We ran PBE+D3(BJ) on SrSn2O3 (P21/m) (remark: doubtful: it includes the strain energy of another functional's geometry) and found that its formation energy is -1.8 eV per atom. When tetragonal Mo$_{3}$Co (P4/mmm) is calculated with LDA (VWN), the density of states within about 0.2 eV of the Fermi level is 1.278 states/eV per atom, the mean Fermi velocity is 3.240 10⁵ m/s, the spin polarisation near the Fermi level is -16.99 % and the largest spin moment on one atom is 1.212 μB. When Zn4S2SeTe (P3m1) is calculated with DFT-PBE, the volume is 23 Å³ per atom. We ran PET-OMAD-S (machine-learned potential) on cubic Sr$_{6}$N$_{2}$BiSb (Fm-3m) and found that its volume is 27 Å³ per atom. When cubic Hf (hafnium) (Fm-3m) is calculated with CHGNet 0.3.0 (machine-learned potential), the shear modulus (Hill average) is 10.31 GPa, the Young's modulus (Hill average) is 30.02 GPa, the elastic constant C11 is 115.0 GPa, the elastic constant C12 is 110.2 GPa, the elastic constant C44 is 24.15 GPa and the Poisson's ratio (Hill average) is 0.455. In experiments on Hf (P63/mmc), the shear modulus is 55.8 GPa (polycrystal, 293 K) and the Young's modulus is 141 GPa (293 K). In experiments on Hf (hcp, P63/mmc), the Poisson's ratio is 0.26. We ran optB88-vdW on monoclinic CsSrCl$_{3}$ (cesium strontium chloride) (Cm) (under uniaxial strain of -0.75% in the [100] direction) (remark: doubtful) and found that its volume is 36 Å³ per atom. We ran HSEsol on MnTe (P63/mmc) (at 4 GPa) and found that its magnetic moment is 1.8 μB per atom. We ran PBEsol+U on CsNiCl3 (P63/mmc) (+2.4% uniaxial strain along [0001], other dimensions held) and found that its largest spin moment on one atom is 1.704 μB, its energy relative to the unstrained cell is 2.140 meV/atom and its uniaxial stress, positive in tension is 1.342 GPa. In experiments on unstrained CsNiCl3 (P63/mmc), the ordered moment is 1.05 μB (for Ni, extrapolated to 0 K). We ran HSE06@PBE on orthorhombic Sn$_{2}$SbNbO$_{6}$ (Pmm2) and found that its theoretical band gap is 1.8 eV. When RuAs4 (P21/c) is calculated with DFT-PBE, the lowest optical phonon at the zone centre (negative if imaginary) is 97.79 cm⁻¹. When cubic KPb$_{2}$O$_{6}$I (Fm-3m) is calculated with MACE-MPA-0 (machine-learned potential), the formation energy is -1.0 eV per atom. When rhombohedral MgZn$_{4}$S$_{3}$Se$_{2}$ (R3m) ((0001) in-plane biaxial strain of -1.6%) is calculated with rSCAN, the electron effective mass is 0.19 electron masses. When orthorhombic GeSi$_{3}$ (Pmn2$_{1}$) ((001) in-plane biaxial strain of +1.5%) is calculated with DFT (LDA), the lowest optical phonon at the zone centre (negative if imaginary) is 96.09 cm⁻¹. When tetragonal Bi$_{2}$FeAlO$_{6}$ (P4/mmm) is calculated with PW91, the theoretical band gap is 0.0 eV. When orthorhombic Cd$_{5}$Ga$_{3}$ (Pmmm) ((010) in-plane biaxial strain of +2%) is calculated with PET-MAD-S 1.6 (machine-learned potential), the volume is 21 Å³ per atom. We ran DFT (r2SCAN) on orthorhombic Ge$_{3}$Si$_{3}$N$_{8}$ (Imm2) (under biaxial strain of +2.25% in the (100) plane, other dimensions fixed) and found that its electron effective mass is 0.38 electron masses. We ran PET-MAD-S 1.6+D3(BJ) (machine-learned potential) on orthorhombic ZrTiO$_{4}$ (zirconium titanate) (Pmma) and found that its volume is 13 Å³ per atom. We ran DFT-PBE on 4H-ZnS (P63mc) and found that its density is 4.006 g/cm³, its mean distance to the nearest neighbour is 2.358 Å, its lattice constant a is 3.848 Å, its lattice constant c is 12.60 Å and its shortest distance from Zn to another atom is 2.357 Å. As measured, ZnS (P63mc) has a = 3.81, c = 12.45 Å (4H). As measured, ZnS (hexagonal, P63mc) has a density of 4.09 g/cm³. When rhombohedral Bi$_{2}$Te$_{3}$ (bismuth telluride) (R-3m) is calculated with PBEsol+D3(BJ), the theoretical band gap is 0.2 eV. In the lab, Bi2Te3 (R-3m) shows a band gap of 0.13 eV (trigonal). When tetragonal Ba$_{2}$SnTiO$_{6}$ (P4mm) (+3% shear, axes [001] and [100]) is calculated with GLLB-SC, the electron effective mass is 0.55 electron masses. When Hf4Mo2BN (P-3m1) is calculated with DFT-PBE, the volume is 16 Å³ per atom. When trigonal MgZnPI (P3m1) ((0001) in-plane biaxial strain of -0.8%) is calculated with AM05, the volume is 28 Å³ per atom. We ran DFT-PBEsol on Sn2Si3Ge5 (I-4m2) (+3% biaxial strain in the (100) plane, other dimensions held) and found that its theoretical band gap is 0.0 eV. When wurtzite GaP (P63mc) is calculated with GW (G0W0 from PBEsol), the theoretical band gap is 2.0 eV. Measurements on GaP (P63mc) find a band gap of 2.19 eV (nanostructure, film, 10 K, photoluminescence excitation).